{"compound": "NiPdPt6Ge4", "space_group": "Pm", "method": "r²SCAN", "mean density of states in a window of roughly ±0.4 eV centred on EF [states/eV per atom]": 0.282}
{"compound": "Ga2CS", "space_group": "I-42d", "system": "constrained to the Al2CS lattice", "method": "TASK", "hole effective mass (harmonic mean over directions) [m_0]": 0.371}
{"compound": "Ba2Pd3O5", "space_group": "Cmmm", "system": "pressure: 20 GPa", "method": "GGA-PBEsol", "volume [A^3/atom]": 13}
{"compound": "Ca3Zn2Ga", "space_group": "P-3m1", "system": "under biaxial strain of +1% in the (10-10) plane", "method": "r²SCAN", "mean density of states in a window of roughly ±0.4 eV centred on EF [states/eV per atom]": 0.537, "strain energy [meV per atom]": 0.994, "avg. in-plane stress (+ = tension) [GPa]": 0.787}
{"compound": "Ba3SrCu4O8", "space_group": "Cm", "method": "r²SCAN", "theoretical band gap [eV]": 0.0}
{"compound": "cubic CsPbCl3", "space_group": "Pm-3m", "system": "under biaxial strain of -3% in the (001) plane", "method": "GGA-PBEsol", "lowest ω_opt(Γ) (< 0 if imaginary) [cm-1]": -33.76}
{"compound": "C4H4I2ZnN2", "space_group": "Imma", "system": "at 6 GPa", "method": "TASK", "CBM effective mass [m_0]": 1.05}
{"compound": "NiSeO3", "space_group": "Pnma", "system": "-4.5% biaxial strain in the (001) plane", "method": "GGA-PBEsol", "remark": "not the ground state", "total magnetic moment per atom [μB per atom]": 0.4}
{"compound": "WCo4Ti5", "space_group": "P4/mmm", "method": "TPSS", "remark": "doubtful: the cells may be in different spin or electronic states, so their differences needn't come from the stated change", "mean density of states in a window of roughly ±0.2 eV centred on EF [states/eV per atom]": 1.030}
{"compound": "LaPt2Ge2", "space_group": "I4/mmm", "system": "on the lattice of UPt2Ge2", "method": "GGA-PBEsol", "mean nearest-neighbor separation [angstrom]": 2.600, "avg. NN distance at the La site (16 neighbors) [angstrom]": 3.239}
{"compound": "S", "space_group": "I4/mmm", "system": "at 1 GPa", "method": "optPBE-vdW", "volume [A^3/atom]": 23, "measured": "S (Fddd) at ambient pressure: volume 25.52 Å³/atom (diffraction)"}
{"compound": "HfZrPdS6", "space_group": "P1", "system": "under biaxial strain of +1% in the (010) plane", "method": "WC", "remark": "doubtful", "CBM effective mass [m_0]": 0.41}
{"compound": "Ni4IrCu2", "space_group": "C2/m", "method": "GGA-PBEsol", "lowest ω_opt(Γ) (< 0 if imaginary) [cm-1]": 111.2}
{"compound": "rhombohedral LaCuO3", "system": "under biaxial strain of -0.5% in the (0001) plane", "method": "TASK", "mean density of states in a window of roughly ±0.2 eV centred on EF [states/eV per atom]": 0.243}
{"compound": "α-KrF2", "space_group": "I4/mmm", "system": "at 4 GPa", "method": "r2SCAN+rVV10", "remark": "doubtful", "hole effective mass (harmonic mean over directions) [m_0]": 1.911}
{"compound": "ZrTi2Si2", "space_group": "P4/mbm", "method": "WC", "mean density of states in a window of roughly ±0.2 eV centred on EF [states/eV per atom]": 0.791}